According to r2SCAN+D4, Ir3Ge7-type Mo3Sb7 has a magnetic moment per atom of 0.00 μB/atom.
According to HSEsol, olivine LiMnPO4 (remark: in its own antiferromagnetic order) has a magnetic moment per atom of 0.00 μB/atom.
At the optB86b-vdW level, MnGeO3 (Pbca) (remark: in its own antiferromagnetic order) shows a magnetic moment per atom of 0.00 μB/atom.
According to optB86b-vdW, orthorhombic TbMnO3 (remark: in its own antiferromagnetic order; 4f moments left out) has a magnetic moment per atom of 0.00 μB/atom.
According to revPBE+D3, monoclinic NiPS3 (C2/m) (remark: D3 may have made this false; in its own antiferromagnetic order) has a magnetic moment per atom of 0.00 μB/atom.
According to SCAN, C15 CePt2 (remark: in its own antiferromagnetic order) has a magnetic moment per atom of 0.00 μB/atom.
According to revPBE, cubic EuOs4Sb12 (Im-3) has a magnetic moment per atom of 0.36 μB/atom. In experiments on it, the saturation moment per atom is 0.353 μB (filled skutterudite, single crystal, printed per Eu).
According to PBE0, hexagonal LuCo3B2 (P6/mmm) has a magnetic moment per atom of 0.01 μB/atom.
At the vdW-DF3-opt2 level, hexagonal Th7Rh3 (P6_3mc) shows a magnetic moment per atom of 0.00 μB/atom.
According to optB88-vdW, NbMn2 (P63/mmc) (remark: in its own antiferromagnetic order) has a magnetic moment per atom of 0.00 μB/atom.
According to B3LYP, wolframite-type MnMoO4 (P2/c) (remark: in its own antiferromagnetic order) has a magnetic moment per atom of 0.00 μB/atom.
At the AM05 level, Heusler Pd2HfGa shows a magnetic moment per atom of 0.00 μB/atom.
According to revPBE+D3, trigonal EuCd2P2 (P-3m1) has a magnetic moment per atom of 1.40 μB/atom. Experiment gives it a saturation moment per atom of 1.38 μB (trigonal CaAl2Si2-type, 1.8 K, magnetometry).
At the LAK level, L21 Ni2NbAl shows a magnetic moment per atom of 0.00 μB/atom.
At the revPBE level, hexagonal TiMn2 (P6_3/mmc) shows a magnetic moment per atom of 0.25 μB/atom.
At the revPBE+D3 level, BaHo2CuO5 (Pnma) (remark: in its own antiferromagnetic order; 4f moments left out) shows a magnetic moment per atom of 0.00 μB/atom.